BiIn2GaS6 (space group P21/m) / PET-OMat-S (machine-learned potential) / cell volume per atom 24.5 Å³/atom
Mg2B (space group C2/m, no. 12) / PET-OMAD-S (machine-learned potential) / cell volume per atom 15.7 Å³/atom
Zr5Se7O (space group R3m, no. 160) / r2SCAN meta-GGA / cell volume per atom 23.4 Å³/atom
Rb2InBiI6 (space group R3) / r2SCAN0 / cell volume per atom 48.6 Å³/atom
cubic FeBaO3 / DFT (PBEsol) / cell volume per atom 11.7 Å³/atom; vs expt.: FeBaO3 (R3m): volume = 13.08 Å³/atom (293 K, diffraction)
Zr2GeAsTe2 (space group P-4m2, no. 115) / rev-vdW-DF2 / cell volume per atom 22.0 Å³/atom
WNb (space group P4/nmm, no. 129) / r2SCAN meta-GGA / cell volume per atom 16.8 Å³/atom
H2InPO5 (space group P-1) / HSE06 hybrid DFT / cell volume per atom 10.5 Å³/atom; vs expt.: volume = 10.28 Å³/atom (diffraction)
ordered GaSe0.5S0.5 (space group Cm, no. 8) / r2SCAN+D3(BJ)-ATM / cell volume per atom 23.2 Å³/atom
ScLa3O6 (space group Amm2, no. 38) / r2SCAN+D3(BJ) / cell volume per atom 15.6 Å³/atom
AuRhBa2N (space group P4/mmm, no. 123) / DFT (PBEsol) / cell volume per atom 24.0 Å³/atom
GaPd2GdSi2 (space group Cmmm, no. 65) / r2SCAN meta-GGA / cell volume per atom 16.6 Å³/atom